r2SCAN+rVV10 run on CaPbTi2O6 in P4mm, neutral Pb-on-Ca antisite, 40-atom cell finished: calculated widest gap near the Fermi level = 2.312 eV, calculated gap between filled and empty levels = 2.312 eV
HSE12 run on Ba2BiTaO6 in R-3 finished: calculated widest gap near the Fermi level = 3.961 eV, calculated gap between filled and empty levels = 3.961 eV [measured: Ba2BiTaO6 (R-3): band gap 3.2 eV (film, 40 nm, optical absorption)]
B3PW91 run on Mg2InAl3O8 in #12, neutral Al vacancy (4-fold site), 28-atom cell finished: calculated widest gap near the Fermi level = 2.368 eV, calculated gap between filled and empty levels = 0.000 eV, net spin moment of the cell = 3 μB, largest spin moment on one atom = 0.712 μB
r2SCAN0 run on Cu2ZnSiS4 in Pc finished: calculated widest gap near the Fermi level = 4.053 eV, calculated gap between filled and empty levels = 4.053 eV [measured: Cu2ZnSiS4 (phase not stated): optical gap 3.25 eV (300 K, unpolarized, absorption)]
HSE run on CdP2 in Pna21, Mg substituting for Cd, 1 in 8 finished: calculated widest gap near the Fermi level = 2.084 eV, calculated gap between filled and empty levels = 2.084 eV [measured: undoped CdP2 (P43212): band gap 2.06 eV (single crystal, 300 K)]
HSE run on BaZn2Si2O7 in Cmcm, Hg substituting for Zn, 25% Hg finished: calculated widest gap near the Fermi level = 4.330 eV, calculated gap between filled and empty levels = 4.330 eV
HSEsol run on CaLa2ZrO6 in #14, S replacing O (site 3 of 3), 1 in 24 finished: calculated widest gap near the Fermi level = 5.452 eV, calculated gap between filled and empty levels = 5.452 eV
r2SCAN50 run on Fr2CdTe2 in #72, In replacing Cd, 1 in 6 (remark: doubtful) finished: calculated widest gap near the Fermi level = 2.315 eV
DD-PBE0 run on NaAlSe2 in #12, neutral Se vacancy (3-fold site), 32-atom cell finished: calculated widest gap near the Fermi level = 3.785 eV, calculated gap between filled and empty levels = 3.785 eV
LDA run on hexagonal delafossite YCuO2 finished: calculated widest gap near the Fermi level = 2.732 eV, calculated gap between filled and empty levels = 2.732 eV [measured: YCuO2 (phase not stated): optical gap 3.5 eV]
HSE run on InAl4PAs4 in #44, Si replacing Al (site 2 of 4), 1 in 20 finished: calculated widest gap near the Fermi level = 1.814 eV, calculated gap between filled and empty levels = 0.000 eV
HSE run on NaZnSO4F in #15, neutral Na vacancy, 32-atom cell finished: calculated widest gap near the Fermi level = 6.436 eV, calculated gap between filled and empty levels = 0.091 eV, net spin moment of the cell = 1 μB, largest spin moment on one atom = 0.097 μB
r²SCAN run on Mg2AlBiO6 in #146, neutral Bi vacancy, 40-atom cell finished: calculated widest gap near the Fermi level = 0.737 eV, calculated gap between filled and empty levels = 0.000 eV
HSE run on MgCN2 in R-3m, Ta substituting for Mg, 1 in 16 finished: calculated widest gap near the Fermi level = 3.044 eV, calculated gap between filled and empty levels = 1.789 eV, net spin moment of the cell = 3 μB, largest spin moment on one atom = 1.866 μB
HSE run on In4AlP3As2 in #8, Si replacing As, 1 in 6 finished: calculated widest gap near the Fermi level = 1.099 eV, calculated gap between filled and empty levels = 0.000 eV
mBJ run on BaGa4O7 in #31 finished: calculated widest gap near the Fermi level = 4.859 eV, calculated gap between filled and empty levels = 4.859 eV
GW (G0W0 from r2SCAN) run on In3Ga3PAs5 in #6 finished: calculated widest gap near the Fermi level = 0.929 eV, calculated gap between filled and empty levels = 0.929 eV
r²SCAN run on lithium monophosphide (LiP) in #14 finished: calculated widest gap near the Fermi level = 1.101 eV, calculated gap between filled and empty levels = 1.101 eV
SOGGA run on LiCaGaN2 in P21/c, As substituting for N (site 2 of 2), 1 in 16 finished: calculated widest gap near the Fermi level = 1.835 eV, calculated gap between filled and empty levels = 1.835 eV
HSE run on YAgPd6O8 in #200, neutral O vacancy, 32-atom cell finished: calculated widest gap near the Fermi level = 0.528 eV, calculated gap between filled and empty levels = 0.528 eV
sX-LDA run on La2PdZnO6 in #148, neutral La vacancy, 30-atom cell finished: calculated widest gap near the Fermi level = 2.202 eV, calculated gap between filled and empty levels = 2.202 eV, net spin moment of the cell = 3 μB, largest spin moment on one atom = 0.910 μB
HISS run on Mg3Zn4Se7 in #160, neutral Se vacancy (site 4 of 7), 42-atom cell finished: calculated widest gap near the Fermi level = 2.585 eV, calculated gap between filled and empty levels = 2.585 eV
HSE06+D3(BJ) run on AlAsSe3 in #12, neutral Se vacancy (next to 3 Al), 30-atom cell finished: calculated widest gap near the Fermi level = 1.277 eV, calculated gap between filled and empty levels = 1.277 eV
evGW0@r2SCAN run on hexagonal perovskite Ba3CaRu2O9, neutral native Ca interstitial, 30-atom cell (remark: not the ground state; doubtful: a missing or small moment may come from starting with too little spin, or none) finished: calculated widest gap near the Fermi level = 1.323 eV, calculated gap between filled and empty levels = 1.323 eV